Simulation summary

With DFT-HSE06, we obtain for Ta2O5 (space group Cmmm) a calculated band gap of 3.61 eV. Experimentally, Ta2O5 (phase not stated) has a band gap of 3.9 eV. With DFT-r2SCAN, we obtain for a free-standing 2D crystal of WMoS2Se2 (space group Cm, monoclinic) (5 monolayers) a calculated band gap of 1.04 eV. In experiments on WMoS2Se2 (alloy, P63/mmc), the optical gap is 1.74 eV (nanostructure, UV-Vis absorbance).